Simulation summary

Q: What does GGA-PBEsol give for cubic K3CoF6 (space group Fm-3m) ((001)-plane biaxial strain: +3%)?
A: The net magnetization is 0.40 Bohr magnetons per atom.

Task: estimate the GGA-PBEsol result for cubic YCu2Lu (space group Fm-3m).
Answer: DOS within ~0.2 eV of EF 0.523 states/eV per atom, ⟨vF⟩ 5.354 10⁵ m/s, arithmetic mean of the Voigt and Reuss shear moduli 40.85 GPa, Young's modulus (Voigt–Reuss–Hill average) 105.3 GPa, C11 133.1 GPa and C12 57.89 GPa

Q: What does PBE0@PBE give for trigonal ordered Cd0.25Zn0.75Te (space group P3m1) (+2.4% equibiaxial strain in (0001), other strain components zero)?
A: The calculated bandgap is 2.37 eV.

Task: estimate the optB88-vdW result for trigonal ordered W0.5Mo0.5N (space group P-3m1).
Answer: calculated bandgap 0.00 eV

Task: estimate the GGA-PBEsol result for GaAlAs2 (space group P4/mmm).
Answer: cell volume per atom 18.4 Å³ per atom

Task: estimate the PBE+D3(BJ) result for InTe (space group R3m).
Answer: ρ 5.722 g/cc, avg. NN distance rNN 2.825 Å, a-axis length 4.324 Å, unit-cell parameter c 26.07 Å and mean bond length between the Te site and its 3 nearest neighbours 2.861 Å
When InTe (I4/mcm) is measured, the density is 6.29 g/cm³ (298 K).

Task: estimate the GGA-PBE result for tetragonal ordered Cd0.5Zn0.5S (space group P-4m2).
Answer: static k value 10.0

Task: estimate the GGA-PBEsol result for rock-salt TiN (space group Fm-3m) (uniaxially strained by +0.75% along [111]).
Answer: DOS within ~0.2 eV of EF 0.406 states/eV per atom, ⟨vF⟩ 7.261 10⁵ m/s, E(ε) − E(0) 0.683 meV per atom and longitudinal stress in uniaxial tension (+) or compression (−) 3.238 GPa

Q: What does revPBE give for cubic PbTiO3 (space group Pm-3m) (fixed PbHfO3 cell) (remark: doubtful)?
A: The average electron effective mass is 0.75 m₀.

Task: estimate the GGA-PBEsol result for CdBiS2Cl (space group Pnma).
Answer: a-axis length 9.386 Å, b 3.954 Å, unit-cell parameter c 12.52 Å, ρ 6.017 g/cc, avg. NN distance rNN 2.604 Å and minimum distance from Cl to its nearest neighbors 2.676 Å
Experiment gives CdBiS2Cl (Pnma) a = 9.541, b = 3.97, c = 12.545 Å (293 K, diffraction, on the paper's own axes).

Task: estimate the GGA-PBEsol result for Pt4GeSi3 (space group Pm) (+1% uniaxial strain along [100]).
Answer: DOS within ~0.2 eV of EF 0.236 states/eV per atom, E(ε) − E(0) 0.817 meV per atom and longitudinal stress in uniaxial tension (+) or compression (−) 1.693 GPa

Task: estimate the GGA-PBE result for tetragonal BaSrTi2O6 (space group I4mm) ((001)-plane biaxial strain: +2.4%) (remark: doubtful).
Answer: hole effective mass mh* harmonically averaged over directions 1.187 m₀

Q: What does PBE+U give for monoclinic K3CoO3 (space group C2/m)?
A: The a-axis length is 7.249 Å, the b is 11.16 Å, the unit-cell parameter c is 6.455 Å and the angle β between the conventional lattice vectors a and c is 100.9 °.

Q: What does GW (G0W0@PBE) give for WMoS2Se2 (space group Pm) (+4.5% uniaxial strain along [100])?
A: The calculated bandgap is 1.19 eV.
Experimentally, WMoS2Se2 (alloy, P63/mmc) has an optical gap of 1.74 eV (nanostructure, UV-Vis absorbance).

Task: estimate the RPBE result for trigonal GaVC2 (space group P3m1).
Answer: DOS within ~0.2 eV of EF 0.281 states/eV per atom

Task: estimate the GGA-PBE result for tetragonal Ti2AlCu (space group P4/mmm).
Answer: cell volume per atom 15.2 Å³ per atom

Q: What does r²SCAN give for β-Si3N4?
A: The calculated bandgap is 4.99 eV.
In experiments on Si3N4 (amorphous), the band gap is 5.0 eV (stoichiometric).

Q: What does r²SCAN give for tetragonal MnN (space group I-4m2)?
A: The net magnetization is 0.00 Bohr magnetons per atom.

Task: estimate the GGA-PBEsol result for half-Heusler MnPdSb (treated as non-magnetic) (remark: doubtful).
Answer: DOS within ~0.4 eV of EF 2.486 states/eV per atom

Task: estimate the GGA-PBEsol result for cubic MnGa4 (space group Im-3m) ((001)-plane biaxial strain: +1.2%).
Answer: cell volume per atom 17.2 Å³ per atom

Task: estimate the GGA-PBEsol result for delta′-LiAl3.
Answer: DOS within ~0.2 eV of EF 0.315 states/eV per atom and ⟨vF⟩ 11.95 10⁵ m/s

Task: estimate the r²SCAN result for tetragonal BaPtSi3 (space group I4mm) (remark: without LO-TO splitting).
Answer: highest optical phonon frequency at Γ 349 1/cm

Q: What does LAK give for tetragonal La2AgGaSb4 (space group P-4m2)?
A: The DOS within ~0.2 eV of EF is 0.342 states/eV per atom.

Q: What does PET-OMat-S (machine-learned potential) give for hexagonal Ta2Nb2ZrWN6 (space group P-6)?
A: The C44 is 172.2 GPa, the Hill-averaged Poisson ratio is 0.263, the aggregate compressional wave velocity VP is 6.784 km s⁻¹, the transverse wave speed cT in a polycrystalline solid is 3.849 km s⁻¹ and the Debye temperature ΘD from the average sound velocity is 560.1 K.